{"compound": "tetragonal SnNi3", "space_group": "I4/mmm, tetragonal", "method": "r²SCAN", "remark": "without LO-TO splitting", "maximum zone-center phonon frequency (no LO-TO splitting) [cm-1]": 260}
{"compound": "orthorhombic ZnNiRuY2", "space_group": "Imm2, orthorhombic", "system": "-2% (001) biaxial strain", "method": "r²SCAN", "softest optical mode frequency at q = 0 (negative if unstable) [cm-1]": 92.71}
{"compound": "MnP-type SnPd", "observed": "volume = 18.74 Å³/atom (diffraction)", "method": "PET-MAD-S 1.6 (machine-learned potential)", "cell volume per atom [Å^3/atom]": 19.6}
{"compound": "wurtzite MgTe", "system": "uniaxial ε_[11-20] = -3%, ε⊥ = 0", "observed": "unstrained MgTe (β, wurtzite, P63mc): band gap = 3.49 eV (direct)", "method": "HLE16", "calculated band gap [eV]": 3.45}
{"compound": "L12 PtPd3", "space_group": "Pm-3m", "method": "optB86b-vdW", "softest optical mode frequency at q = 0 (negative if unstable) [cm-1]": 135.4}
{"compound": "ZrCo2Zn", "space_group": "Fm-3m", "method": "PET-OMat-S (machine-learned potential)", "softest optical mode frequency at q = 0 (negative if unstable) [cm-1]": 189.9}
{"compound": "cubic InNaCs2H6", "space_group": "Fm-3m, cubic", "method": "HSE06", "calculated band gap [eV]": 2.21}
{"compound": "Pt3Zn", "space_group": "P4/mmm", "method": "r²SCAN", "crystallographic density Dx [g/cc]": 18.33, "mean distance to the closest neighbouring atom [Å]": 2.688, "cell length a [Å]": 2.779, "c [Å]": 7.636, "average Zn-site bond length (12 nearest neighbors) [Å]": 2.698}
{"compound": "hexagonal CrB2", "space_group": "P63/mmc, hexagonal", "method": "HISS", "softest optical mode frequency at q = 0 (negative if unstable) [cm-1]": 169.6}
{"compound": "Mn2CoSn", "space_group": "F-43m", "system": "+1% biaxial strain in the (111) plane", "method": "MACE-MPA-0 (machine-learned potential)", "remark": "without LO-TO splitting", "maximum zone-center phonon frequency (no LO-TO splitting) [cm-1]": 204}
{"compound": "monoclinic CdP4", "space_group": "P21/c, monoclinic", "observed": "band gap = 0.91 eV", "method": "HSE06@PBE", "calculated band gap [eV]": 0.82}
{"compound": "tetragonal HgS", "space_group": "P42/mnm, tetragonal", "observed": "HgS (α, P3121): formation enthalpy = -58 kJ/mol", "method": "WC", "remark": "doubtful: it includes the strain energy of another functional's geometry", "heat of formation [eV atom⁻¹]": -0.17}